Computed values

When SrCaAuSb (F-43m) is calculated with LDA, the V/N is 26.2 A^3/atom.

We ran HSEsol on In4NSb3 (P3m1) and found that its V/N is 28.9 A^3/atom.

When CuAl3As2Te2 (P-4m2) is calculated with PBEsol, the V/N is 24.8 A^3/atom.

When Sc2O2Se (P-3m1) is calculated with PET-MAD-S 1.6 (machine-learned potential), the V/N is 14.3 A^3/atom.

We ran r2SCAN on Al5InAs6 (P-31m) (uniaxially strained by -3% along [1-100]) and found that its V/N is 18.8 A^3/atom.

We ran BLYP on In2O3 (indium(III) oxide) (P63/mmc) (pressure: 6 GPa) and found that its V/N is 14.1 A^3/atom. Experimentally, In2O3 (R-3c) at ambient pressure has a volume of 12.61 Å³/atom (diffraction).

When BaSr2Cu6Ga3 (C2/m) is calculated with r2SCAN, the V/N is 21.3 A^3/atom.

We ran PET-MAD-S 1.6 (machine-learned potential) on NbPt2 (Immm) (-0.8% isotropic strain within the (001) plane) and found that its V/N is 15.8 A^3/atom. When unstrained NbPt2 (Immm) is measured, the volume is 15.60 Å³/atom (diffraction).

We ran PBEsol on CsNaPdO2 (C2/m) and found that its V/N is 18.8 A^3/atom.

When ZrIr2Zn (P4/mmm) is calculated with LDA, the V/N is 14.8 A^3/atom.

When In4BiP3 (P-43m) is calculated with PBEsol, the V/N is 28.2 A^3/atom.

We ran MACE-MPA-0 (machine-learned potential) on rock-salt CdS (Fm-3m) and found that its V/N is 20.9 A^3/atom. In the lab, CdS (F-43m) shows a volume of 24.81 Å³/atom (diffraction).